First-principles data

Formula; Symmetry; measured; Theory; Remark; Volume [Å³ per atom]
Be₆NiZn; R3̄m; -; r²SCAN+rVV10; -; 8.8
TaTiNi10; C2/m; -; DFT (PBEsol); -; 11.2
Ru₅Pt₃Al₈; Pm3̄m; -; LAK; -; 13.7
TiAuTl; F4̄3m; -; HISS; -; 21.0
Rb₂SiF₆; Fm3̄m; -; CHGNet 0.3.0 (machine-learned potential); -; 17.6
Y4Si5Ge; C2/m; -; r2SCAN meta-GGA; -; 20.3
TiAg₂Al; Fm3̄m; -; SevenNet-0 (machine-learned potential); -; 16.9
CdZn₂SSe₂; C222; -; DFT (PBEsol); -; 20.6
Sc₂FeSiGe; C2/m; -; HSE12s; -; 16.3
RuCo2Ag; P3m1; -; DFT (PBEsol); -; 12.8
rutile TiO₂; P4₂/mnm; volume 10.39 Å³/atom (diffraction); r2SCAN meta-GGA; -; 10.5
TiRuPtAl; P4mm; -; r²SCAN+D3(BJ); -; 14.2
Ti2NiPtGe2; P-4m2; -; DFT-LDA; -; 15.7
PtCoMn₄; P2₁/m; -; HSE06 hybrid DFT; doubtful; 15.5
Pb4MgSe5; I4; -; PET-MAD-S 1.6 (machine-learned potential); -; 28.0
Sr₂AuN; R3̄m; Sr2AuN (Cmcm): volume 23.61 Å³/atom (diffraction); rev-vdW-DF2; -; 24.5
ordered Al₀.₃₇₅In₀.₆₂₅P; C2/m; -; PET-OMat-S (machine-learned potential); -; 20.0
BaCoNiP2; I-4m2; -; MACE-MPA-0 (machine-learned potential); -; 18.4
Ba5SrLa2In8; I4/mmm; -; SevenNet-0 (machine-learned potential); -; 36.0
LuCuSi; P6₃/mmc; volume 17.33 Å³/atom (diffraction); DFT (PBEsol); -; 16.9
PbSnO3; I4/mcm; PbSnO3 (Fd-3m): volume 15.39 Å³/atom (diffraction); HSE06 hybrid DFT; -; 13.4
FeRh4ZnSnPb; I-4m2; -; r2SCAN meta-GGA; -; 15.4
Ti₃Pt₂NiSi₃; P3m1; -; r²SCAN+rVV10; -; 15.9
Au₈Zn₂Sn; C2/m; -; r2SCAN meta-GGA; -; 17.6